Calculated properties

Experimentally, LiSrAs (Pnma) has a volume of 23.13 Å³/atom (295 K, diffraction). At the r2SCAN level, LiSrAs [P6_3/mmc] shows a volume of 23.8 Å³/atom.
At the r2SCAN level, TlBi2GaO6 [Pcc2] shows a volume of 15.3 Å³/atom.
At the r2SCAN+rVV10 level, ordered BaZr0.5Ti0.5S3 [Cm] shows a volume of 24.3 Å³/atom.
When MgAl2O4 (Fd-3m) is measured, the volume is 9.87 Å³/atom (diffraction). According to r2SCAN+rVV10, CaFe2O4-type magnesium aluminum oxide has a volume of 8.5 Å³/atom.
At the r2SCAN level, Ti4ON [P-3m1] shows a volume of 12.2 Å³/atom.
At the r2SCAN level, Pt3Au [P-3m1] shows a volume of 15.8 Å³/atom.
According to r2SCAN+rVV10, ordered RbInTe1.5Se0.5 [Fmm2] has a volume of 34.7 Å³/atom.
According to r2SCAN, Sr4Zn2O [P4/nmm] has a volume of 28.1 Å³/atom.